First-principles data

BLYP gives LaSb (P63/mmc) a ΔH_f of -1.2 eV atom⁻¹. Experiment gives LaSb (Fm-3m) a formation enthalpy of -261.1 kJ/mol (300 K, direct-reaction isoperibol calorimetry).
r²SCAN gives SiW₂AlC₂ (P6₃/mmc, #194) a density ρ of 10.84 g/cm³, a ⟨d_NN⟩ of 2.201 angstrom, a length of lattice vector a of 2.863 angstrom, a cell length c of 19.28 angstrom and an average of the 6 shortest interatomic distances from the Si site of 2.020 angstrom.
DD-r2SCANH gives scheelite-type ZrSiO₄ a theoretical band gap of 6.9 eV. When ZrSiO4 (amorphous) is measured, the band gap is 6.0 eV.
PBEsol predicts that CdTe (P4₂/mnm, #136) has an effective mass of electrons of 0.07 m_0. When CdTe (zincblende, F-43m) is measured, the electron mass is 0.11 m_e (300 K).
PBEsol gives Sr3SiO (Pnma) (+6.75% shear strain between [010] and [001]) (remark: doubtful: the gap is so narrow that the bands may be inverted) an effective mass of electrons of 0.12 m_0.
OFR2 predicts that CuUAs₂ (P4/nmm, #129) ((001)-plane biaxial strain: +1.5%) has a mean density of states in a window of roughly ±0.2 eV centred on E_F of 0.982 states/eV per atom, a spin polarisation of the electronic states near the Fermi level of 73.00 % and a highest spin magnetic moment among all atomic sites of 2.098 μB.
HSE06 predicts that ZnCu₂Sc (P4/mmm, #123) has a compression modulus of 95 GPa.
SOGGA gives Co2PdSe4 (P1) (Cm order) (remark: doubtful: it includes the strain energy of another functional's geometry) an energy relative to the C2/m ordering of 36.12 meV per atom.
SOGGA gives Ni₃CoFe₆ (P4mm, #99) a theoretical band gap of 0.0 eV.
TASK gives CdAg₂SiS₄ (Pmn2₁, #31) a theoretical smallest valence-to-conduction band gap at the same k-point of 2.446 eV. When it is measured, the band gap is 2.56 eV (powder, diffuse reflectance).
vdW-DF2 gives Sn₂Sb₂Te₅ (P3̄m1, #164) a ΔH_f of -0.2 eV atom⁻¹.
PBEsol gives NbK₂Br₂I₄ (I4/mmm, #139) an average volume per atom of 36 A^3/atom.